First-principles data

compound & space group & case & functional & remark & result & experiment \\
\hline
YAgO$_2$ & P6$_3$/mmc & ε$_{biax}$ = -1.5% in the (11$\bar{2}$0) plane & PET-OMAD-S (machine-learned potential) & - & energy difference ΔE with respect to the unstrained lattice 5.848 meV/atom; mean in-plane stress σ$_∥$ (positive = tensile) -3.823 GPa & - \\
Ti$_3$HfO$_8$ & C2/m & - & B3LYP & - & theoretical lowest direct bandgap 3.713 eV & - \\
Al$_2$Ga$_5$InS$_8$ & P3m1 & - & PBE+D3(BJ) & doubtful & effective mass of electrons 0.78 m₀ & - \\
Pb$_2$MnLa & I4/mmm & - & PBE & not the ground state & crystallographic density D$_x$ 9.094 g/cm³; mean nearest-neighbour (NN) spacing 3.115 Å; cell length a 4.701 Å; unit-cell edge length c 20.10 Å; mean distance between the lanthanum site and the 12 closest atoms 3.443 Å & - \\
MnNbGa2 & P21 & on the lattice of MnNbSi2 & PBEsol & - & mean nearest-neighbour (NN) spacing 2.462 Å; average distance from the Ga site to its first coordination shell 2.748 Å & - \\
MoW$_2$O$_9$ & P$\bar{3}$m1 & ε$_{biax}$ = +1.2% in the (0001) plane & PBE & - & cell length a 5.479 Å; unit-cell edge length c 6.538 Å; crystallographic density D$_x$ 5.936 g/cm³; mean nearest-neighbour (NN) spacing 1.918 Å; shortest center-to-vertex distance in the W coordination polyhedron 1.923 Å; maximum first-shell bond length around tungsten 1.924 Å & - \\
Li$_2$BaSe$_2$ & I4/mmm & - & WC & - & heat of formation -1.68 eV/atom & - \\
NiNa$_2$O$_6$ & R$\bar{3}$ & - & PBEsol & - & density of states within about 0.2 eV of the Fermi energy 0.468 states/eV per atom; spin polarization ratio near the Fermi energy -24.16 %; maximum site-projected spin moment 0.534 μ_B & - \\
nevskite (BiSe) & - & - & LAK & doubtful: it includes the strain energy of another functional's geometry & heat of formation -0.25 eV/atom & formation enthalpy = -44 kJ/mol (298.15 K, solution calorimetry) \\
CuPt-ordered Ga$_2$PAs & - & ε$_{biax}$ = -1.5% in the (11$\bar{2}$0) plane & GFN1-xTB (tight binding) & - & V/N 22.7 A^3/atom & - \\
Pb$_2$Mg$_2$SeTe$_3$ & Fmm2 & - & PBE & - & heat of formation -0.58 eV/atom & - \\
SiGe & Cm & +1.5% axial strain in the [100] direction & GFN1-xTB (tight binding) & - & energy difference ΔE with respect to the unstrained lattice 1.538 meV/atom; applied uniaxial stress (σ > 0 for tension) 1.420 GPa & - \\
Ge2N2O & Cmc21 & - & PBE & - & cell length a 9.460 Å; length of lattice vector b 5.849 Å; unit-cell edge length c 5.193 Å; crystallographic density D$_x$ 4.375 g/cm³; mean nearest-neighbour (NN) spacing 1.816 Å; shortest center-to-vertex distance in the O coordination polyhedron 1.793 Å & a = 9.312, b = 5.755, c = 5.105 Å (time-of-flight neutron diffraction, on the paper's own axes) \\
AlAuInAs$_3$ & Cm & - & PBEsol & - & V/N 24.9 A^3/atom & - \\
SnZn$_4$SeTe$_4$ & P4mm & - & MS2 & doubtful: it includes the strain energy of another functional's geometry & heat of formation 0.04 eV/atom & - \\
InGaAl4N6 & Cm & -3% biaxial strain in the (010) plane & PET-MAD-S 1.6 (machine-learned potential) & - & V/N 10.9 A^3/atom & - \\
Cd2FeAsO6 & Cmc21 & - & PBE+U & - & heat of formation -1.50 eV/atom & - \\
NbP & P$\bar{6}$m2 & ε$_{biax}$ = -0.75% in the (10$\bar{1}$0) plane & r2SCAN & - & unit-cell edge length c 3.298 Å; crystallographic density D$_x$ 6.491 g/cm³; mean nearest-neighbour (NN) spacing 2.532 Å; shortest center-to-vertex distance in the Nb coordination polyhedron 2.532 Å; maximum first-shell bond length around niobium 2.537 Å; strain perpendicular to the (10$\bar{1}$0) plane 0.674 % & unstrained NbP (tetragonal, I41md): density = 6.5 g/cm³ (298 K) \\
TiGeO$_4$ & Pmmm & +2% axial strain in the [100] direction & PW91 & - & harmonic mean of the directional hole effective masses 1.694 m₀ & - \\
HfZrSn2O8 & C2/m & - & PBE & - & theoretical lowest direct bandgap 2.083 eV & - \\
AlInCu$_2$O$_4$ & P$\bar{3}$m1 & - & PBE & - & Hill shear modulus 46.38 GPa; Hill Young's modulus E$_H$ 125.1 GPa; C$_{11}$ 183.7 GPa; C$_{12}$ 80.79 GPa; C$_{13}$ 96.56 GPa & - \\
Ga$_2$NP & P3m1 & (0001) biaxial strain, ε$_∥$ = -3%, ε$_⊥$ = 0 & revTPSS & - & density of states within about 0.2 eV of the Fermi energy 0.089 states/eV per atom & - \\
WNb & Cmmm & -0.75% axial strain in the [010] direction & PBEsol & - & density of states within about 0.2 eV of the Fermi energy 0.606 states/eV per atom; Fermi-surface average of v$_F$ 7.683 10⁵ m/s; energy difference ΔE with respect to the unstrained lattice 0.691 meV/atom; applied uniaxial stress (σ > 0 for tension) -1.601 GPa & - \\
InB$_5$N$_6$ & P$\bar{6}$2m & - & rev-vdW-DF2 & doubtful & harmonic mean of the directional hole effective masses 0.756 m₀ & - \\
α-GeTe & - & ε$_{biax}$ = +2.25% in the (0001) plane & HSE06@PBE & - & theoretical band gap E$_g$ 0.99 eV & unstrained GeTe (R3m): optical gap = 0.8 eV (crystalline, approximate absorption edge, probably Burstein-shifted above the true gap) \\
NiPtCoFe & Pmmm & +1% axial strain in the [010] direction & PBEsol & - & cell length a 3.569 Å; length of lattice vector b 3.643 Å; unit-cell edge length c 3.674 Å; crystallographic density D$_x$ 12.81 g/cm³; mean nearest-neighbour (NN) spacing 2.550 Å; shortest center-to-vertex distance in the Co coordination polyhedron 2.550 Å & - \\
NbOSe & Cmmm & - & LAK & - & theoretical band gap E$_g$ 0.00 eV & - \\
V2MoReS8 & - & sheet, +3% uniaxial strain in its plane, at right angles to a shortest lattice vector & PBE & - & density of states within about 0.2 eV of the Fermi energy 0.343 states/eV per atom; energy difference ΔE with respect to the unstrained lattice 8.007 meV/atom; uniaxial stress as force per unit width (positive for tension) 3.103 N/m & - \\
Rb2PbO3 & Cmc21 & -2% biaxial strain in the (001) plane & HSE06@PBE & - & theoretical lowest direct bandgap 2.758 eV & - \\
SiGa & I-4m2 & - & r2SCAN & - & density of states within about 0.2 eV of the Fermi energy 0.411 states/eV per atom; Fermi-surface average of v$_F$ 11.69 10⁵ m/s & - \\
ThO2 & Pnma & - & SevenNet-l3i5 (machine-learned potential) & - & V/N 14.0 A^3/atom & ThO2 (Fm-3m): volume = 14.57 Å³/atom (diffraction) \\
CuS$_2$ & Pnnm & - & PBE & - & density of states within about 0.2 eV of the Fermi energy 0.444 states/eV per atom & - \\